1. bismuth oxyselenide (I4/mmm, no. 139): DFT (LDA) unit-cell edge length a 3.842 angstrom, c-axis lattice parameter 12.030 angstrom; vs observed: a = 3.88, c = 12.16 Å (tetragonal layered)
2. thorium oxide selenide (P4/nmm, no. 129): rev-vdW-DF2 unit-cell edge length a 4.027 angstrom, c-axis lattice parameter 7.055 angstrom; vs observed: a = 4.018, c = 7.02 Å (100 K, diffraction)
3. TlAgTe2 (I-4m2, no. 119): optB88-vdW unit-cell edge length a 3.566 angstrom, c-axis lattice parameter 18.953 angstrom; vs observed: a = 3.92, c = 15.22 Å (298 K)
4. β-sodium ferrite: r2SCANh unit-cell edge length a 5.669 angstrom, lattice parameter b 7.068 angstrom, c-axis lattice parameter 5.367 angstrom; vs observed: a = 5.672, b = 7.136, c = 5.377 Å (diffraction, on the paper's own axes)
5. hcp magnesium metal (P63/mmc, no. 194): B3LYP unit-cell edge length a 3.222 angstrom, c-axis lattice parameter 5.110 angstrom; vs observed: a = 3.2 Å (hcp)
6. BaGa2Si2O8 (C2/c, no. 15): r2SCAN+rVV10 unit-cell edge length a 13.446 angstrom, lattice parameter b 13.196 angstrom, c-axis lattice parameter 8.711 angstrom, lattice parameter β 100.91 deg
7. rock-salt silver(I) chloride: BLYP unit-cell edge length a 5.759 angstrom; vs observed: a = 5.549 Å (chlorargyrite, rock salt, 299 K, X-ray diffraction)
8. wurtzite-derived Zn2PN3: DFT (PBE) unit-cell edge length a 9.412 angstrom, lattice parameter b 5.500 angstrom, c-axis lattice parameter 4.986 angstrom; vs observed: a = 9.378, b = 5.477, c = 4.924 Å (powder X-ray diffraction, on the paper's own axes)
9. Pb2Nb2O3(SeO3)4 (C2/c, no. 15): vdW-DF-cx unit-cell edge length a 26.638 angstrom, lattice parameter b 7.016 angstrom, c-axis lattice parameter 7.668 angstrom, lattice parameter β 94.01 deg
10. K2ZnSn2Se6 (P4/ncc, no. 130): SCAN unit-cell edge length a 8.247 angstrom, c-axis lattice parameter 19.610 angstrom; vs observed: a = 8.151, c = 19.57 Å (293 K, diffraction)
11. HfAu3 (Pmmn, no. 59): r2SCAN+rVV10 unit-cell edge length a 4.802 angstrom, lattice parameter b 6.020 angstrom, c-axis lattice parameter 4.900 angstrom
12. As2O5 (P212121): r2SCAN+D4 unit-cell edge length a 4.636 angstrom, lattice parameter b 8.417 angstrom, c-axis lattice parameter 8.678 angstrom; vs observed: a = 4.626, b = 8.45, c = 8.646 Å (diffraction, on the paper's own axes)
13. monoclinic diboron trisulfide (P21/c, no. 14): rev-vdW-DF2 unit-cell edge length a 3.928 angstrom, lattice parameter b 10.744 angstrom, c-axis lattice parameter 18.676 angstrom, lattice parameter β 98.10 deg
14. tetragonal RDP: BLYP unit-cell edge length a 7.796 angstrom, c-axis lattice parameter 7.486 angstrom; vs observed: a = 7.586, c = 7.254 Å (paraelectric tetragonal, 150 K, 5 K above Curie temperature, neutron diffraction)
15. Mo2C (Pbcn): optB86b-vdW unit-cell edge length a 4.729 angstrom, lattice parameter b 6.042 angstrom, c-axis lattice parameter 5.204 angstrom; vs observed: a = 4.733, b = 6.029, c = 5.205 Å (orthorhombic beta phase, 300 K, Pbcn setting, powder XRD, on the paper's own axes)
16. α-vanadium hemicarbide: r2SCANh unit-cell edge length a 4.464 angstrom, lattice parameter b 5.766 angstrom, c-axis lattice parameter 4.963 angstrom; vs observed: a = 4.57, b = 5.742, c = 5.026 Å (diffraction, on the paper's own axes)